| formula | space group | case | experiment | functional | remark | result |
|---|---|---|---|---|---|---|
| Y7Rh3 | P63mc | Zr substituting for Y (site 1 of 3), 1 in 28 | - | DFT (PBEsol) | - | substitution energy 0.3 eV |
| FeCoNi | P4/mmm | (110) face, 6.9 Å slab | - | DFT (PBEsol) | - | WF 4.8 eV |
| CaCoNiGe2 | I-4m2 | neutral Ge monovacancy, 25-atom simulation cell, with respect to the elemental phases | - | r2SCAN meta-GGA | - | formation enthalpy 2.7 eV |
| La2PdSi3 | P6/mmm | neutral native La interstitial, 24-atom simulation cell, with respect to the elemental phases | - | PET-MAD-S 1.6 (machine-learned potential) | - | formation enthalpy 3.9 eV |
| H2VO3 | C2/c | vanadium-site Ta, Ta doping level: 25% | - | HSE06+D3(BJ) | doubtful | calculated largest energy gap near the Fermi level 1.249 eV |
| AgIn | P6/mmm | (10-10) face, 18.1 Å slab | - | r²SCAN+SOC | - | DOS within ~0.2 eV of EF 0.383 states/eV per atom |
| YPd4Zn8 | C2/m | neutral Pd vacancy (site 2 of 2), 26-atom cell | - | HSE06 hybrid DFT | - | DOS within ~0.4 eV of EF 0.391 states/eV per atom |
| S | P32 | Li substituting for S (site 2 of 2), 1 in 27 | - | r²SCAN+rVV10 | - | total spin magnetic moment of the cell 1 μB; maximum local spin moment 0.193 μB |
| Sc4CdGa11 | Amm2 | near configuration | - | r2SCAN meta-GGA | - | closest separation of the Cd atom pair 2.914 angstrom |
| Pd4Au3 | Immm | (010) surface, 9.9 Å film | - | optB88-vdW | - | WF 5.5 eV |
| VSiC2 | P3m1 | - | - | vdW-DF-cx | - | DOS within ~0.4 eV of EF 0.380 states/eV per atom |
| cryolite (Na3AlF6) | - | - | a = 5.392, b = 5.601, c = 7.756 Å (monoclinic alpha phase, powder, 5 K, P21/n setting, neutron diffraction, on the paper's own axes) | r2SCAN meta-GGA | - | unit cell dimension a 5.358 angstrom; lattice constant b 5.583 angstrom; lattice constant c 9.364 angstrom |
| V2WSi6 | C222 | (001) face, 12.7 Å slab | - | DFT (PBEsol) | - | surface energy σ 2.4 J m-2 |
| WMo4N5 | P-6m2 | - | - | optPBE-vdW | - | DOS within ~0.4 eV of EF 0.580 states/eV per atom |
| Hf2Ir2Co2InGa | P-4m2 | neutral Ir monovacancy, calculated in a cell of 32 atoms | - | r2SCAN meta-GGA | - | DOS within ~0.4 eV of EF 0.372 states/eV per atom; spin polarization ratio near the Fermi energy 31.19 %; total spin magnetic moment of the cell 8.543 μB; maximum local spin moment 1.480 μB |
| Sc3FeSi3 | C2/m | - | - | HISS | - | DOS within ~0.4 eV of EF 0.380 states/eV per atom |
| Zr2TiAu | P4/mmm | (110) face, 8.8 Å slab | - | r²SCAN+SOC | doubtful: it includes the strain energy of another functional's geometry | surface energy σ 1.7 J m-2 |
| Sc4BiTe3 | Cmmm | - | - | HSEsol+SOC | - | DOS within ~0.4 eV of EF 0.508 states/eV per atom |
| SnAu2F8 | - | 2D sheet | - | HSE12s | - | electron affinity χ 7.2 eV |
| InAu2Sb | P4/mmm | - | - | r²SCAN+SOC | doubtful: it includes the strain energy of another functional's geometry | formation enthalpy -0.1 eV per atom |
| Th5Pb4 | P63/mcm | Bi substituting for Pb (8-fold site), 1 in 16 | - | SCAN+rVV10 | - | DOS within ~0.4 eV of EF 0.766 states/eV per atom |
| PtNiCuAl3 | P3m1 | - | - | r2SCAN meta-GGA | - | DOS within ~0.4 eV of EF 0.259 states/eV per atom |
| WMo3Ru4 | P-6m2 | (11-20) surface, 4.1 Å film | - | r²SCAN+SOC | - | DOS within ~0.2 eV of EF 1.102 states/eV per atom |
| Nb5Si3 | Fmmm | Si-site Mn (site 2 of 3), site fraction 1/12 | - | r2SCAN meta-GGA | - | unit cell dimension a 9.339 angstrom; lattice constant b 9.327 angstrom; lattice constant c 11.90 angstrom; average distance from the impurity site to the 9 nearest atoms 2.622 angstrom; ΔV/V (per-atom volumes) 0.591 % |